Computed values

Crystal	Space group	Case	observed	Functional	Remark	Result
RbCdGeAs₂	P-1	-	-	DFT-r2SCAN	-	r2SCAN electronic dielectric constant 8.51
Al2Mo3O12	Pbcn	-	-	an optimally tuned hybrid with spin-orbit coupling	-	calculated band gap 6.46 eV
ZrCuSiAs-type LaMnAsO	-	-	band gap 1.1 eV (ZrCuSiAs type, approximate value)	r²SCANh	-	calculated E_g^dir 1.85 eV; theoretical density 6.07 g/cc; E_compound − E_competing phases -185 meV atom⁻¹
Bi₁₆Ti₁₅MoO₅₆	P-1	-	-	DFT-HSE06	-	calculated band gap 1.93 eV
ZnBeGe2N4	Pc	carriers: holes	-	HSE06 with spin-orbit coupling where it matters, averaged at 300 K, over all directions	-	average hole effective mass (HSE06) 1.11 m₀
PbFCl-type LaSF	-	-	-	r²SCAN+rVV10	-	modulus of rigidity (G) 49 GPa; modulus of elasticity 127 GPa
Ca₄Ir₆O₁₉	I23	-	-	DFT-r2SCAN	-	largest atomic magnetic moment 0.64 μ_B; μ_0M_s 0.00 T; unsigned degree of spin polarisation at E_F 0.00 %; E(lowest non-FM order) − E(FM) -31 meV per magnetic atom
TlSmW₂O₈	C2/m	-	-	DFT-r2SCAN	4f moments left out	net spin moment 0.00 Bohr magnetons per atom
Sc₄AsTe₃	P6₃/mmc	-	-	r²SCAN+rVV10	-	theoretical density 5.53 g/cc; E_compound − E_competing phases 3 meV atom⁻¹; E_coh 4.89 eV/atom; density of states at the Fermi level 0.55 per eV per atom
LTO La₂NiO₄	-	Fᵢ	-	DFT-r2SCAN	-	E_b of one added F atom 3.51 eV; effective volume of one added fluorine atom 1.5 Å³; change in the cell's net magnetic moment due to a single fluorine interstitial 0.00 μ_B
La₃NS₃	Pnma	-	-	r²SCAN+D4	-	formation enthalpy -2.38 eV/atom
CaPt₂Zn₄ (110)	P4₂/mnm	-	-	DFT-r2SCAN	-	surface energy per unit area 1.19 J m-2
HfIrZn	Pnma	-	-	DFT-r2SCAN	-	signed spin polarisation of the current (majority +, minority −) 0.00 %; minimum plasma energy ħω_p over all directions 2.28 eV; intraband plasma frequency maximised over crystal directions 5.01 eV; resistivity–MFP product 19.3 10⁻¹⁶ Ω m²; minimum ρλ over the transport axes 10.8 10⁻¹⁶ Ω m²; highest ρλ among the transport axes 45.5 10⁻¹⁶ Ω m²
Pb₁₆Ti₇SnO₃₂	Cm	-	-	r²SCANh	-	calculated band gap 3.38 eV
BaSe₂	C2/c	-	-	r²SCAN+rVV10	-	bulk modulus 35 GPa
AgCd	Pm-3m	(110) surface	-	DFT-r2SCAN	-	hydrogen adsorption energy calculated with the r²SCAN functional 0.21 eV; sulfur adsorption energy calculated with the r²SCAN functional -0.86 eV; E_ads(H) − E_ads(S) (r2SCAN) 1.08 eV
Bi₂CuFeO₆	R3	-	-	a search for hops corrected in HSE06 (with a learned potential, which alone relaxed some or all structures)	-	activation energy for oxygen migration by the vacancy mechanism along the most favourable path, calculated with HSE06 0.68 eV
Ra₄SnSiS₈	Pmc2₁	-	-	r²SCAN+rVV10	-	theoretical density 5.37 g/cc; E_compound − E_competing phases 15 meV atom⁻¹; E_coh 4.57 eV/atom
Sc₃Zr₂N₄	C2/m	-	-	DFT-r2SCAN	-	theoretical density 5.27 g/cc; E_compound − E_competing phases 64 meV atom⁻¹; E_coh 6.59 eV/atom; density of states at the Fermi level 0.29 per eV per atom
La₂Pd₃Sn₅	Ibam	-	-	DFT-r2SCAN	-	volume per atom 23.6 Å³/atom
AgZn2O(BO3)	P21/c	-	-	DFT-r2SCAN	-	bulk modulus 89 GPa
Sc₃Ge₂	P4/mbm	Seᵢ	-	DFT-r2SCAN	-	E_b of one added Se atom 1.85 eV; effective volume of one added selenium atom 16.1 Å³; change in the cell's net magnetic moment due to a single selenium interstitial 0.78 μ_B
Mn₅O₈	C2/m	-	volume 10.42 Å³/atom (diffraction)	r²SCANh	-	volume per atom 10.3 Å³/atom
Co₂Ni	Pnma	-	-	DFT-r2SCAN	-	theoretical density 9.19 g/cc; E_compound − E_competing phases 22 meV atom⁻¹; E_coh 4.67 eV/atom; density of states at the Fermi level 0.83 per eV per atom